DFT results

Calculations on CaPt$_2$Zn$_3$ [P6/mmm] with r2SCAN yield a V/N of 17.4 Å³/atom.
Calculations on Cu$_2$S$_4$TaTl [Ama2] with r2SCAN yield a V/N of 23.5 Å³/atom. When it is measured, the volume is 23.07 Å³/atom (diffraction).